Simulation summary

We ran SevenNet-0 (machine-learned potential) on KSn₂ in No. 227 (remark: without LO-TO splitting) and found that its highest zone-center phonon is 94 cm⁻¹.
When In₃B₄As₃Sb₄ in No. 160 is calculated with GGA-PBE, the density is 5.689 g/cm³, the mean distance to the nearest neighbour is 2.336 Å, the lattice constant a is 3.958 Å, the lattice constant c is 70.97 Å and the mean distance from the B site to its 4 nearest neighbours is 2.335 Å.
When cubic aluminum monophosphide is calculated with GGA-PBE, the volume is 20.9 Å³ per atom.
When B1 potassium bromide (at 1 GPa) is calculated with GGA-PBE, the calculated smallest direct gap is 4.579 eV. In the lab, KBr (rock-salt, Fm-3m) at ambient pressure shows a band gap of 7.5 eV (approximate).
We ran GGA-PBE on InGa₃Al₂N₆ in No. 115 and found that its lattice constant a is 3.236 Å, its lattice constant c is 13.77 Å, its density is 5.320 g/cm³, its mean distance to the nearest neighbour is 1.960 Å, its shortest distance from Ga to its first shell of neighbours is 1.968 Å and its longest distance from Ga to its first shell of neighbours is 1.982 Å.
When 1T-tantalum(IV) selenide (at 2 GPa) is calculated with rev-vdW-DF2, the volume is 21.1 Å³ per atom. Experimentally, TaSe2 (P63/mmc) at ambient pressure has a volume of 21.58 Å³/atom (diffraction).
When ordered W₀.₅Mo₀.₅SeTe in No. 156 (+2% biaxial strain in the (0001) plane) is calculated with GW (G0W0@PBE) (remark: doubtful: the step to a band edge, which was taken from another method's bands, may not hold here), the calculated band gap is 0.84 eV.
We ran r²SCAN on germanium(II) sulfide (GeS) in No. 62 (on the lattice of GeSe) and found that its electron effective mass is 0.34 electron masses.
When Mn₃FePt₁₂ in No. 123 is calculated with PW91, the magnetic moment is 1.06 μB per atom.
When ordered MgSe₀.₂Te₀.₈ in No. 160 is calculated with MACE-MPA-0 (machine-learned potential), the bulk modulus is 39 GPa.
We ran GGA-PBE on cubic strontium tin oxide in No. 221 and found that its volume is 14.1 Å³ per atom. Experimentally, SrSnO3 (Pnma) has a volume of 13.07 Å³/atom (diffraction).
We ran GGA-PBEsol on Ti5Co11 in P4mm (+1.6% biaxial strain in the (100) plane) and found that its magnetic moment is 0.43 μB per atom.
We ran GGA-PBEsol on PbF2 in P41212 (remark: without LO-TO splitting) and found that its highest zone-center phonon is 364 cm⁻¹. Experiment gives PbF2 (Fm-3m) a highest zone-centre phonon of 257 cm⁻¹ (300 K, Raman scattering).
We ran PET-MAD-S 1.6 (machine-learned potential) on indium trifluoride (InF₃) in No. 167 and found that its volume is 14.5 Å³ per atom. Experiment gives it a volume of 15.19 Å³/atom (diffraction).
We ran rev-vdW-DF2 on cubic barium bismuth oxide in No. 225 (remark: doubtful: it includes the strain energy of another functional's geometry) and found that its formation energy is -2.02 eV per atom.
We ran PBE+U on CoBiO4 in Imma and found that its volume is 13.8 Å³ per atom.
When magnesium tin nitride (MgSnN₂) in No. 156 is calculated with GGA-PBEsol, the calculated band gap is 0.00 eV. As measured, MgSnN2 (alloy, Fm-3m) has a band gap of 2.3 eV.
When BePbAs₂ in No. 160 (-1.2% uniaxial strain along [11-20]) is calculated with GGA-PBE, the density of states within about 0.2 eV of the Fermi level is 0.124 states/eV per atom, the energy relative to the unstrained cell is 0.928 meV/atom and the uniaxial stress, positive in tension is -0.974 GPa.
We ran GGA-PBE on NiMn₂Se₄ in No. 227 (remark: doubtful) and found that its density is 5.881 g/cm³, its mean distance to the nearest neighbour is 2.380 Å, its lattice constant a is 10.30 Å and its mean distance from the Se site to its 4 nearest neighbours is 2.474 Å.
When CoCuTe₄ in No. 14 (+3% biaxial strain in the (001) plane) is calculated with GGA-PBEsol, the longest distance from Cu to its first shell of neighbours is 2.871 Å and the strain normal to the (001) plane is -1.600 %.
When Pt₂NiCuAl₄ in No. 38 (+3% shear strain between [001] and [010]) is calculated with GGA-PBE, the mean distance to the nearest neighbour is 2.563 Å, the shortest distance from Pt to its first shell of neighbours is 2.597 Å and the longest distance from Pt to its first shell of neighbours is 3.087 Å.
When ordered CdSe₀.₂₅Te₀.₇₅ in No. 156 (-2% biaxial strain in the (0001) plane) is calculated with GGA-PBE, the volume is 33.8 Å³ per atom.
We ran GGA-PBEsol on Hf₂TaC₃ in No. 164 and found that its volume is 11.7 Å³ per atom.
When B2NP in R-3m is calculated with BLYP, the formation energy is 1.26 eV per atom.